DFT results

We ran DFT (PBEsol) on Co2FeTe4 in C2/m (under 10 GPa) and found that its net spin moment is 0.11 Bohr magnetons per atom.
We ran SevenNet-l3i5 (machine-learned potential) on a two-dimensional (2D) nanosheet of ordered Ta0.5Nb0.5MoSe4 (uniaxial strain of +1.5% in the sheet plane, transverse to the shortest primitive vector) and found that its elastic strain energy is 1.508 meV/atom and its uniaxial stress (tension positive) is 0.961 N/m.
When GaIn2P3 in P3m1 is calculated with DFT (PBEsol), the elastic stiffness coefficient c33 is 141.2 GPa, the elastic stiffness coefficient c44 is 31.96 GPa, the Hill-averaged Poisson ratio is 0.280, the empirically estimated Vickers hardness is 5.510 GPa, the vL (polycrystal) is 5.100 km/s and the transverse wave speed cT in a polycrystalline solid is 2.817 km/s.
When ordered In0.5Ga0.5N in P-4m2 ((001) in-plane biaxial strain of -1%) is calculated with DFT (PBEsol), the atomic volume is 13.2 A^3/atom.
When PtSn4 in Ccce ((001) in-plane biaxial strain of +1.5%) is calculated with rSCAN, the mean in-plane normal stress in the tension-positive convention is 1.773 GPa.
We ran rev-vdW-DF2 on BiCa2O6Ta in Pmm2 and found that its electron effective mass is 2.33 mₑ.
In experiments on unstrained HgTe (F-43m), the density is 8.08 g/cm³ (single crystal, 298 K). We ran DFT (LDA) on wurtzite mercury telluride ((11-20) in-plane biaxial strain of +0.75%) and found that its cell parameter a is 4.574 Å, its c-axis lattice parameter is 7.537 Å, its ρ is 8.045 g cm⁻³, its average nearest-neighbor distance is 2.799 Å, its minimum first-shell distance around Hg is 2.799 Å and its longest center-to-vertex distance in the Hg coordination polyhedron is 2.809 Å.
We ran PET-MAD-S 1.6 (machine-learned potential) on ordered In0.5Ga0.5AlSe3 in R3 and found that its formation energy per atom is -0.72 eV/atom.
We ran PET-OMat-S (machine-learned potential) on Al8Cu3Pt in C222 ((001) in-plane biaxial strain of -1.5%) and found that its atomic volume is 15.1 A^3/atom.
When Mg2O6SiTi in R3 is calculated with DFT (PBEsol) (remark: doubtful: it includes the strain energy of another functional's geometry), the formation energy per atom is -2.87 eV/atom.
When ZrPtS4 in P2/m is calculated with DFT (LDA) (remark: doubtful: it includes the strain energy of another functional's geometry), the formation energy per atom is -1.01 eV/atom.
When BiF12Li2P in P-1 is calculated with DFT (PBEsol), the GH is 15.91 GPa, the E_VRH is 38.37 GPa, the Hill-averaged Poisson ratio is 0.206, the vL (polycrystal) is 3.229 km/s and the transverse wave speed cT in a polycrystalline solid is 1.965 km/s.
We ran DFT (PBE) on wurtzite MgO in P63mc (+3% biaxial strain in the (11-20) plane) and found that its electron effective mass is 0.34 mₑ.
When FePdPt2 in P4/mmm is calculated with PET-OMat-S (machine-learned potential) (remark: not the ground state), the GH is 74.64 GPa, the E_VRH is 197.2 GPa, the elastic stiffness coefficient c11 is 243.5 GPa, the elastic stiffness coefficient c12 is 156.9 GPa, the elastic stiffness coefficient c13 is 149.6 GPa and the elastic stiffness coefficient c33 is 251.6 GPa.
Measurements on Si0.5Ge0.5 (diamond-type random alloy, Fd-3m) find a highest zone-centre phonon of 490 cm⁻¹ (film, 300 K, Raman scattering). When ordered Si0.5Ge0.5 in Ama2 (uniaxially strained by -1% along [010]) is calculated with GFN1-xTB (tight binding) (remark: without LO-TO splitting), the highest optical phonon frequency at Γ is 433 cm^-1.
We ran DFT (r2SCAN) on AsCd2Cl in R3m (remark: doubtful: it includes the strain energy of another functional's geometry) and found that its formation energy per atom is -0.50 eV/atom.